- HfSiO4 (Cmmm), (010)-plane biaxial strain: -1.2%: MACE-MPA-0 (machine-learned potential) volume 10.0 Å³ per atom [experiment: unstrained HfSiO4 (I41/amd): volume = 10.73 Å³/atom (diffraction)]
- Ca2Pd2Zn (Immm): GGA-PBEsol volume 20.7 Å³ per atom
- Sc4PdPt2Ga (R-3m), uniaxial strain ε = +1.5% along [0001]: GGA-PBEsol volume 17.7 Å³ per atom
- Ni3Si (Pm-3m), -1% biaxial strain in the (110) plane: MACE-MPA-0 (machine-learned potential) volume 10.6 Å³ per atom
- Pb3HgTe4 (P-1), P-1 order: GGA-PBEsol volume 32.0 Å³ per atom
- Ni9ZnAs2 (P4/mmm): SevenNet-0 (machine-learned potential) volume 11.4 Å³ per atom
- ordered Cd0.5Zn0.5S (P-4m2), (110)-plane biaxial strain: -1.6%: PET-OMat-S (machine-learned potential) volume 22.7 Å³ per atom
- ZrCd2 (I4_1/amd), (001)-plane biaxial strain: -2.25%: GGA-PBEsol volume 20.3 Å³ per atom
- W2Se3Te (P-6m2): rev-vdW-DF2 volume 21.8 Å³ per atom
- H4PbAsCl3 (R3): PET-MAD-S 1.6+D3(BJ) (machine-learned potential) volume 20.4 Å³ per atom
- Gd4GeAsSe2 (P2/m): PET-OMat-S (machine-learned potential) volume 25.8 Å³ per atom
- Cs2NaCrI6 (P-3m1): r²SCAN volume 43.4 Å³ per atom
- CuGaTi2S6 (R3): MACE-MPA-0 (machine-learned potential) volume 18.2 Å³ per atom
- CaPbF6 (R-3): PET-MAD-S 1.6+D3(BJ) (machine-learned potential) volume 12.3 Å³ per atom
- hexagonal diamond (C): r²SCAN volume 5.7 Å³ per atom [experiment: volume = 5.56 Å³/atom (diffraction)]
- VTi2Si2C5 (P3m1), (11-20)-plane biaxial strain: -1.5%: HSE (remark: doubtful) volume 11.3 Å³ per atom